DFT results

compound; space group; case; functional; remark; result; measured
TaNb2Cr2N5; Imm2, orthorhombic; under an applied pressure of 5 GPa; HSE06; -; theoretical bandgap energy 0.0 eV; -
Y2MoCo2; Immm, orthorhombic; -; r²SCAN; -; "crystallographic density D_x 6.995 g/cm^3; mean NN distance 2.607 angstrom; lattice constant a 3.883 angstrom; lattice parameter b 5.374 angstrom; length of lattice vector c 8.911 angstrom; average nearest-neighbor distance at the 4-coordinate Mo site 2.384 angstrom"; -
TaRu3; I4/mmm; -; r²SCAN; -; "crystallographic density D_x 13.75 g/cm^3; mean NN distance 2.735 angstrom; lattice constant a 3.868 angstrom; length of lattice vector c 7.817 angstrom; average nearest-neighbor distance at the 12-coordinate Ru site 2.744 angstrom"; -
Ta4SnC2As; P-6m2, hexagonal; biaxial ε_∥ = +2.4%, (0001) plane; PBEsol; -; volume per atom 15 Å^3/atom; -
Tl5Br4I; C2/m, monoclinic; biaxial ε_∥ = -1.5%, (001) plane; evGW0@PBEsol; -; theoretical minimum vertical band gap 3.163 eV; -
CrVNbN3; I4mm, tetragonal; -; r²SCAN; doubtful; formation energy per atom -1.0 eV/atom; -
Fe6GaIn; P4/mmm, tetragonal; -; BEEF-vdW; -; magnetic moment 1.8 μB per atom; -
Y2Fe2In; Cmmm, orthorhombic; biaxial ε_∥ = +0.8%, (010) plane; optPBE-vdW; -; volume per atom 21 Å^3/atom; -
Cd2Mg5S4Se3; R3m, rhombohedral; -; PBEsol; -; volume per atom 25 Å^3/atom; -
TaMoRuCo4Rh; Amm2; -3% uniaxial strain along [100]; HSE06; -; "DOS within ~0.2 eV of E_F 0.406 states/eV per atom; strain energy per atom 15.70 meV atom⁻¹; σ_uniaxial (tensile > 0) -14.10 GPa"; -
Hf2CN4; P-3m1, trigonal; biaxial ε_∥ = +3%, (0001) plane; r²SCAN; -; electron effective mass 0.92 m_0; -
TlGaSeTe; P-6m2, hexagonal; biaxial ε_∥ = -3%, (0001) plane; r²SCAN+D3(BJ); -; out-of-plane strain ε_⊥ for the (0001) orientation 2.750 %; -
SrMnAgP; P4/nmm, tetragonal; -; r²SCAN; -; volume per atom 21 Å^3/atom; -
Co3PdNi4; C2/m, monoclinic; biaxial ε_∥ = -1%, (100) plane; PBEsol; -; "maximum first-shell bond length around palladium 2.555 angstrom; out-of-plane strain ε_⊥ for the (100) orientation 1.109 %"; -
Sc2FeIn4Sn2; I4/mmm, tetragonal; -; r²SCAN; -; bulk modulus B_0 75 GPa; -
CeCo3B2; P6/mmm, hexagonal; biaxial ε_∥ = +1%, (0001) plane; PBEsol; -; volume per atom 11 Å^3/atom; unstrained CeCo3B2 (P6/mmm): volume = 11.23 Å³/atom (diffraction)